First-principles data

r2SCAN+rVV10 predicts that ordered LiGa0.5Al0.5Te2 (I-4, no. 82) has a shear modulus of 14 GPa and a Young's modulus of 37 GPa.
r2SCAN+U predicts that Ni2Mo3O8 (P63mc) has a density of 6.23 g/cm³ and an energy above competing phases of 127 meV/atom.
r²SCAN predicts that Ag3PdGaO4 (P2/m, no. 10) has a volume of 13 Å³ per atom.
r²SCAN predicts that Ta2O2N (P3, no. 143) has a magnetisation of 0.00 T, a size of the spin polarisation at Fermi level of 0.00 % and a lead of parallel spins over the best other order of -22 meV per magnetic atom.
r²SCAN predicts that ZrMnNi2Ga2 (P-3m1, no. 164) has a bulk modulus of 116 GPa.
r²SCAN gives TiW2Ni (Pmma, no. 51) an energy of formation of -0.2 eV per atom.
r2SCAN+rVV10 gives Sc2WTe5 (P1, no. 1) an energy of formation of -0.9 eV per atom.
r2SCAN+rVV10 predicts that LaBiSnS5 (Pmc21) has a calculated band gap of 0.3 eV.
PBEsol predicts that the (010) surface of CoPd5Si3 (Amm2) (no spin) has a surface energy of 1.6 J/m².
r²SCAN predicts that CsCl-type LuPd has a volume of 20 Å³ per atom. Measurements on it find a volume of 19.91 Å³/atom (diffraction).
HSE06 predicts that LiF (P63/mmc, no. 194) has a calculated band gap of 11.5 eV. Experimentally, LiF (Fm-3m) has a band gap of 14.2 eV.
r²SCAN predicts that Ag12Au17 (I-43m, no. 217) has a volume of 18 Å³ per atom.